Simulation summary

* AgIn4LiSn2Sr2 [Amm2], SL with (m, n) = (1, 1): r2SCAN+SOC volume 26.8 Å3/atom
* IrPbSn [P4/mmm], SL with (m, n) = (2, 2): PET-OMAD-S (machine-learned potential) volume 22.6 Å3/atom
* CuNiRh8 [P4/mmm], SL with (m, n) = (1, 1): DFT (r2SCAN) volume 13.3 Å3/atom
* Co4NbTi [F-43m], SL with (m, n) = (1, 1): DFT (PBEsol) volume 12.0 Å3/atom
* InMg4Ti [Amm2]: PET-OMat-S (machine-learned potential) volume 21.7 Å3/atom
* Co4Ir [C2/m]: DFT (PBEsol) volume 11.2 Å3/atom
* Co4Al4GaGe [P-3m1], 2 + 2 superlattice: DFT (PBEsol) volume 13.4 Å3/atom
* Ag2Se2SiTe [Cmc2_1]: DFT (PBEsol) volume 25.8 Å3/atom
* rutile-type ZrO2 [P42/mnm]: DFT (PBEsol) volume 12.7 Å3/atom; vs measured: ZrO2 (P21/c): volume = 11.74 Å³/atom (diffraction)
* B4NbRe2V [Amm2]: DFT (PBEsol) volume 9.9 Å3/atom
* MoNi3Pd4 [P-4m2]: DFT (PBEsol) volume 13.1 Å3/atom
* FePtNi2 [I-4m2]: DFT (r2SCAN) volume 12.3 Å3/atom
* GeIr2P2Si [Pm], SL with (m, n) = (1, 1): PET-OMAD-S (machine-learned potential) volume 15.3 Å3/atom
* HfNTiZn [P2/c], SL with (m, n) = (2, 2): DFT (PBEsol) volume 13.9 Å3/atom
* CeN4Sr2Zr [P2/m], SL with (m, n) = (1, 1): DFT (PBEsol) volume 15.5 Å3/atom
* Zr2TaVN2 [P4mm]: DFT (PBEsol) volume 13.3 Å3/atom